Calculated properties

GaTlSSe, sheet; DFT-PBEsol (remark: doubtful); ionization potential (IP): 5.03 eV
Al2FeMn [#123]; DFT-PBE; net magnetic moment μ: 0.65 μB/atom; vs experimental value: Al2FeMn (alloy, Pm-3m): saturation moment per atom = 0.44 μB (2 K, SQUID)
WTi [#221], biaxially strained by +1% in the (001) plane; EAM (force field); lowest optical-branch frequency at the BZ center (negative for an imaginary mode): 242.8 cm^-1
HfBa2O4 [#139], at 4 gigapascals; HSE06@PBE; calculated band gap: 4.96 eV
WNbCN [#25], biaxially strained by -4.5% in the (010) plane; DFT-PBEsol; longest N bond length in the first coordination shell: 2.164 angstrom; lattice strain perpendicular to the (010) planes: 3.389 %
GaAl5N6 [#157], under uniaxial strain of -3% in the [0001] direction; DFT (LDA); mean atomic volume: 10.1 Å^3/atom
β-CuCNS [#186]; DFT-PBE; mean atomic volume: 17.7 Å^3/atom; vs experimental value: CuCNS (Pbca): volume = 16.53 Å³/atom (diffraction)
IrTi2HfSi4 [#6]; MACE-MPA-0 (machine-learned potential); mean atomic volume: 15.0 Å^3/atom
Y2BAlN4 [Pmm2]; DFT-r2SCAN (remark: doubtful: so small a gap may close between the k-points); calculated band gap: 0.09 eV
RuIr3O8 [R-3]; DFT-PBEsol; mean atomic volume: 9.6 Å^3/atom
hexagonal WC [P-6m2], +1.2% shear strain between [1-100] and [11-20]; WC; calculated band gap: 0.00 eV; vs experimental value: unstrained WC (P-6m2): band gap = 0 eV (a metal, no gap)
ZrSi3O8 [R3m], at 1 GPa; DFT-PBE; calculated lowest direct bandgap: 4.510 eV
MgPt3N3F3 [Pm]; DFT-PBE; mean density of states in a window of roughly ±0.2 eV centred on EF: 0.334 states/eV per atom
Zn2GeSiN4 [Pc]; DFT-PBEsol; directionally averaged hole effective mass (harmonic mean): 1.066 m_0
CaMg2AsBi [#156]; DFT (LDA); mean atomic volume: 25.3 Å^3/atom
Si5CGe4 [#160], biaxially strained by +1% in the (0001) plane; DFT-PBEsol; lattice strain perpendicular to the (0001) planes: -0.391 %
Sn3CuAu2 [#12], biaxially strained by -3.6% in the (100) plane; DFT-r2SCAN; longest Au bond length in the first coordination shell: 2.896 angstrom; lattice strain perpendicular to the (100) planes: 4.042 %
TiCo2Nb [#123]; PET-OMat-S (machine-learned potential); B0: 181 GPa
MgCu2TiO4 [C2/m], +3% biaxial strain in the (100) plane, other dimensions held; DFT-PBE; half-trace of the in-plane stress tensor (compression negative): 6.417 GPa
rutile tin dioxide [#136], biaxially strained by +2% in the (001) plane; rigid-ion Morse (force field); E_strained − E_unstrained: 11.69 meV per atom; half-trace of the in-plane stress tensor (compression negative): 7.590 GPa
Sn2LaNaO6 [#225], at 12 gigapascals; revTPSS (remark: doubtful: it includes the strain energy of another functional's geometry); enthalpy difference with respect to the P4/mmm structure: 73.65 meV per atom
Sn2Ge3Si3 [#8]; DFT-HSE06; calculated lowest direct bandgap: 0.843 eV
GaCu3 [Pm-3m]; DFT-PBE; mean atomic volume: 12.8 Å^3/atom
ReSb4 [#2], biaxially strained by -0.5% in the (100) plane; DFT-PBEsol; longest Re bond length in the first coordination shell: 2.717 angstrom; lattice strain perpendicular to the (100) planes: 0.330 %
GeHfO4 [#113]; PBE0@PBE; calculated band gap: 5.11 eV
PbSnNa2I6 [#83]; DFT-PBE; calculated lowest direct bandgap: 1.129 eV
GaBAsSb [#160]; optB88-vdW; ΔHf: 0.22 eV per atom
ZnCdO2 [#156]; HSEsol; calculated lowest direct bandgap: 1.327 eV
MnFeCo2Ni4 [C2/m], -3.6% uniaxial strain along [001]; DFT-PBEsol; net magnetic moment μ: 1.29 μB/atom
SnZnCs2I6 [#83]; PET-OMat-S (machine-learned potential); single-crystal elastic constant C44: 6.84 GPa
FeNi3 [#139], under uniaxial strain of +0.75% in the [110] direction; DFT-PBE; mean density of states in a window of roughly ±0.2 eV centred on EF: 1.018 states/eV per atom; mean magnitude of the group velocity on the Fermi surface: 2.370 10⁵ m/s; spin polarization near the Fermi level: -68.55 %; largest single-site spin moment (m_max): 2.830 Bohr magnetons; E_strained − E_unstrained: 0.438 meV per atom; axial stress under uniaxial loading (tensile positive): 1.822 GPa; vs experimental value: unstrained FeNi3 (Pm-3m): ordered moment = 2.75 μB (for Fe, neutron diffraction)
Sn2SSe, sheet, uniaxial ε = -1.2% along the shortest lattice translation; rev-vdW-DF2 (remark: doubtful); ionization potential (IP): 4.49 eV